Calculated properties

According to AM05, NiAl2O4 (space group Fd-3m) has a density of states within about 0.4 eV of the Fermi energy of 0.446 states/eV per atom, a degree of spin polarisation around E_F of -99.91 % and a largest on-site spin moment of 1.496 μB. According to r2SCAN, a neutral germanium monovacancy (V_Ge) in FeNi2GeO6 (space group R3, rhombohedral) (supercell of 40 atoms) has a density of states within about 0.4 eV of the Fermi energy of 0.186 states/eV per atom, a degree of spin polarisation around E_F of 88.21 %, a net μ_spin per cell of 28 μB and a largest on-site spin moment of 3.995 μB. At the PBEsol level, substitutional cobalt on the palladium site (Co_Pd) in MnFe5Pd2 (space group Cmmm, orthorhombic) (1 out of 8) shows a density of states within about 0.4 eV of the Fermi energy of 0.943 states/eV per atom, a degree of spin polarisation around E_F of -28.25 %, a net μ_spin per cell of 71.16 μB and a largest on-site spin moment of 3.332 μB. According to HISS, Ta5Nb2MoC8 (space group C2/m) has a density of states within about 0.4 eV of the Fermi energy of 0.261 states/eV per atom. According to PBEsol, substitutional copper on the palladium site (Cu_Pd) (site 3 of 3) in Fe3Co4Pd3 (space group P3m1, trigonal) (16.7% Cu doping) has a density of states within about 0.4 eV of the Fermi energy of 1.113 states/eV per atom, a degree of spin polarisation around E_F of -56.24 %, a net μ_spin per cell of 31.38 μB and a largest on-site spin moment of 2.687 μB. At the r2SCAN+D3(BJ)-ATM level, neutral oxygen at an interstitial site (O_i) in Ta13W3 (space group Amm2, orthorhombic) (supercell of 32 atoms) shows a density of states within about 0.4 eV of the Fermi energy of 0.959 states/eV per atom. According to r2SCAN, V8Ni (space group I4/mmm, tetragonal) has a density of states within about 0.4 eV of the Fermi energy of 1.136 states/eV per atom. Experiment gives Co (P63/mmc) an ordered moment of 1.71 μB (powder, for Co). At the vdW-DF2 level, hcp Co shows a density of states within about 0.4 eV of the Fermi energy of 1.137 states/eV per atom, a degree of spin polarisation around E_F of -31.07 % and a largest on-site spin moment of 1.542 μB.